Computed values

SrCuO6I in P312
functional: SevenNet-l3i5 (machine-learned potential)
remark: without LO-TO splitting
highest phonon wavenumber at q = 0 (without LO–TO splitting): 637 cm⁻¹

MnAu6Ag2 in C2/m, (100) surface, 8.6 Å film
functional: PET-OMat-S (machine-learned potential)
γ_surf: 0.90 J/m^2

Pb3Sn2S2Se3 (11-20) in R3m, #160, 8.4 Å thick
functional: DFT (LDA)
remark: doubtful: the cells may differ in a second way, such as a distortion that only some of them made, so their differences needn't come from the stated change
EA: 3.79 eV

Hf6Zn7 (10-11) in R-3m, #166, 8.8 Å thick
functional: DFT-r2SCAN
average nearest-neighbor distance: 2.700 angstrom
film thickness (nucleus to nucleus): 8.120 angstrom
minimum distance between any two atoms: 2.541 angstrom

As2SeSBr2 in Pm, #6
functional: DFT (LDA)
calculated bandgap energy: 1.04 eV

YAgSi in Pnma, #62
functional: WC
mean density of states in a window of roughly ±0.4 eV centred on EF: 0.261 states/eV per atom

ScAlGe (100) in C2/m, #12, 8.2 Å thick
functional: HSE12+SOC
mean density of states in a window of roughly ±0.2 eV centred on EF: 0.289 states/eV per atom

CaH2PbO2Br2 in Cm, #8, Te at the Br position (Te_Br) (site 2 of 2), 1/8 substitution
functional: DFT-HSE06
calculated largest energy gap near the Fermi level: 2.212 eV
calculated occupied-unoccupied gap: 0.040 eV
total magnetization of the cell: 1 μB
largest atomic spin magnetic moment: 0.543 μB

FeNi4Al in C2/m, #12
functional: MACE-MPA-0 (machine-learned potential)
formation energy: -0.22 eV per atom

PtPdSi2 in P21/m, #11, neutral Pt vacancy (V_Pt), relative to the pure elements, supercell of 32 atoms
functional: DFT-r2SCAN
formation energy E_f: 2.39 eV

Eu2PI in R-3m, #166
functional: DFT-HSE06
remark: doubtful
calculated bandgap energy: 0.38 eV

Hf2CoN2 (001) in I4/mmm, #139, 5.8 Å thick
functional: rMS-RPBEl
WF: 2.82 eV

Sn8Si7C in Cm, #8, neutral Sn self-interstitial (Sn_i), 48-atom simulation cell
functional: DFT-HSE06
calculated occupied-unoccupied gap: 0.000 eV

La3Ta2N6 in I4/mmm, #139
functional: DFT-HSE06
remark: doubtful: it includes the strain energy of another functional's geometry
formation energy: -1.50 eV per atom

MgPdAuZn, (110) surface slab, ~13 Å thick
functional: DFT-HSE06
calculated bandgap energy: 0.00 eV

Ba2HfOS3 (010) in Immm, #71, 5.0 Å thick
functional: DFT-HSE06
EA: 1.67 eV

Sc3Rh4Cu in R-3m, #166
functional: r²SCAN+SOC
mean density of states in a window of roughly ±0.4 eV centred on EF: 0.406 states/eV per atom

GeS in P3m1, sheet, 1 layer
functional: EV93
remark: doubtful
ionization potential (IP): 6.26 eV
experiment: GeS (orthorhombic layered, Pnma): ionisation energy = 5.74 eV (XPS)

RhPtNi2 (100) in I-4m2, #119, 3.6 Å thick
functional: DFT-r2SCAN
calculated bandgap energy: 0.00 eV

TiNb in P4/nmm, #129
functional: DFT-PBEsol
mean density of states in a window of roughly ±0.2 eV centred on EF: 1.669 states/eV per atom
average Fermi velocity: 3.272 10⁵ m/s

La8Al2Ge (010) in C2/m, #12, 7.8 Å thick
functional: DFT-r2SCAN
WF: 3.11 eV

PbSe2 in I4/mcm, #140, Ir at the Pb position (Ir_Pb), 1/8 substitution
functional: DFT-HSE06
remark: doubtful: it includes the strain energy of another functional's geometry
substitution energy: 2.22 eV

CaO2 in Pna21, (100) surface, 3.5 Å film
functional: TM
calculated minimum vertical band gap: 3.230 eV

Ni3CuS8 in R-3, #148
functional: DFT-HSE06
remark: doubtful: the cells may be in different spin or electronic states, so their differences needn't come from the stated change
mean density of states in a window of roughly ±0.4 eV centred on EF: 0.437 states/eV per atom

Li2NbOsO6 in R-3, #148, Ta at the Os position (Ta_Os), 1/4 substitution
functional: vdW-DF-C09
remark: not the ground state
mean density of states in a window of roughly ±0.4 eV centred on EF: 0.327 states/eV per atom
spin polarization near EF: 16.00 %
total magnetization of the cell: 5.288 μB
largest atomic spin magnetic moment: 1.044 μB

Hf2Ti2BiSb in I4mm, #107, In at the Sb position (In_Sb), 1/5 substitution
functional: DFT-r2SCAN
substitution energy: 1.19 eV

LiTlSe2 (110) in I-42d, #122, 10.5 Å thick
functional: DFT-HSE06
ionization potential (IP): 6.49 eV

NiCuSn2 in Pmma, #51, neutral Cu vacancy (V_Cu), 32-atom simulation cell
functional: DFT-PBEsol
mean density of states in a window of roughly ±0.4 eV centred on EF: 0.511 states/eV per atom

Hf5Te4 (101) in I4/m, #87, 7.0 Å thick
functional: SOGGA
mean density of states in a window of roughly ±0.2 eV centred on EF: 0.810 states/eV per atom

Hg3Zn2SeTe4 in Imm2, #44, neutral Hg vacancy (V_Hg) (site 2 of 3), relative to the pure elements, supercell of 30 atoms
functional: DFT-HSE06
remark: doubtful: it includes the strain energy of another functional's geometry
formation energy E_f: 2.34 eV

α-Gd2S3 (001), 7.5 Å thick
functional: DFT-PBEsol
EA: 5.13 eV

Cs2CuAuCl6 in I4/mmm, #139, F at the Cl position (F_Cl) (next to 1 Au), 1/18 substitution
functional: r²SCAN+D3(BJ)
substitution energy: -0.91 eV